With DFT (r2SCAN), we obtain for tetragonal Nb<sub>2</sub>Ge [No. 140] a density of states within about 0.2 eV of the Fermi energy of 0.651 states/eV per atom.
Calculations on tetragonal Fe<sub>2</sub>Pt<sub>5</sub>Zn [No. 139] (on the lattice of Fe2Ni5Zn) with hybrid DFT (HSE06) yield a calculated energy band gap of 0.00 eV.
With optB86b-vdW, we obtain for MnZnB [Cmmm] a magnetic moment of 0.13 μB per atom.
With GW (G₀W₀@PBEsol), we obtain for beta-molybdenum digermanide [No. 139] (+2.4% biaxial strain in the (100) plane) a calculated energy band gap of 0.00 eV. In experiments on unstrained MoGe2 (phase not stated), the band gap is 0 eV (metallic, no gap).
With AM05, we obtain for ε-Ag3Sn [Pmmn] a density of states within about 0.2 eV of the Fermi energy of 0.286 states/eV per atom.
Calculations on 9R-barium metasilicate (-1.5% biaxial strain in the (0001) plane) with HSE06+BSE yield a refractive index at 589 nm including excitonic effects of 1.974. Experimentally, unstrained BaSiO3 (P212121) has a refractive index of 1.67.
With hybrid DFT (HSE06), we obtain for cubic cesium tantalate a calculated energy band gap of 3.12 eV.
Calculations on monoclinic Ag<sub>2</sub>AuIn<sub>4</sub> [No. 12] with optB88-vdW yield a density of states within about 0.2 eV of the Fermi energy of 0.404 states/eV per atom.
Calculations on tetragonal AgCu<sub>2</sub>Al [No. 123] with DFT (PBEsol) yield an elastic Debye temperature θ<sub>D</sub> of 322.7 K.
With MACE-MPA-0 (machine-learned potential), we obtain for γ-Cu3Sn [Fm-3m] (at 8 GPa) an atomic volume of 13.6 Å^3/atom. In the lab, Cu3Sn (Cmcm) at ambient pressure shows a volume of 14.29 Å³/atom (293 K, diffraction).
With HSE03, we obtain for orthorhombic La<sub>4</sub>ZnPdN<sub>4</sub> [No. 65] a calculated energy band gap of 0.00 eV.
Calculations on Ba2CoLiN [P4/mmm] (on the lattice of Ba2CoAgN) with hybrid DFT (HSE06) yield a calculated energy band gap of 0.00 eV.
With WC, we obtain for HfCr2TiN2 [Pm] a density of states within about 0.2 eV of the Fermi energy of 0.651 states/eV per atom, a spin polarization P close to the Fermi level of -9.22 % and a maximum site-projected spin moment of 0.893 Bohr magnetons.
With hybrid DFT (HSE06), we obtain for Ta5Sb [P-62m] a calculated energy band gap of 0.00 eV.
With HSEsol, we obtain for tetragonal YLuBi<sub>2</sub> [No. 123] (on the lattice of YUBi2) a calculated energy band gap of 0.00 eV.
With DFT (r2SCAN), we obtain for TaTiAl10 [R-3] a density of states within about 0.4 eV of the Fermi energy of 0.421 states/eV per atom.
Calculations on rhombohedral Na<sub>2</sub>OsCl<sub>6</sub> [No. 148] (-1.5% biaxial strain in the (0001) plane) with revTPSS yield a maximum site-projected spin moment of 0.000 Bohr magnetons.
Calculations on monoclinic MgY<sub>2</sub>FeO<sub>6</sub> [No. 12] (at 6 GPa) with DFT (PBEsol) yield a unit-cell edge length a of 9.045 Å, a cell length b of 5.193 Å, a unit-cell parameter c of 5.306 Å, a theoretical density of 5.728 g/cc, a mean nearest-neighbour distance of 1.935 Å and an average of the 5 shortest interatomic distances from the Y site of 2.275 Å.
With PBEsol+D3(BJ), we obtain for Ba5Ga [P4/mmm] (remark: doubtful: it includes the strain energy of another functional's geometry) a formation energy of -0.06 eV per atom.
With hybrid DFT (HSE06), we obtain for monoclinic Cs<sub>2</sub>LaYO<sub>4</sub> [No. 10] a formation energy of -2.70 eV per atom.
With AM05, we obtain for LaFe2Ga [P63/mmc] a magnetic moment of 0.60 μB per atom.
With DFT (PBEsol), we obtain for tetragonal NiIn<sub>5</sub> [No. 140] a formation energy of -0.04 eV per atom.
Calculations on orthorhombic Y<sub>3</sub>Ir<sub>3</sub>Sn [No. 63] (on the lattice of Y3Co3Sn) with hybrid DFT (HSE06) yield a calculated energy band gap of 0.00 eV.
Calculations on Mn2FePtPd2 [P4mm] with optB88-vdW (remark: not the ground state) yield a density of states within about 0.2 eV of the Fermi energy of 0.625 states/eV per atom, a spin polarization P close to the Fermi level of -50.87 % and a maximum site-projected spin moment of 3.756 Bohr magnetons.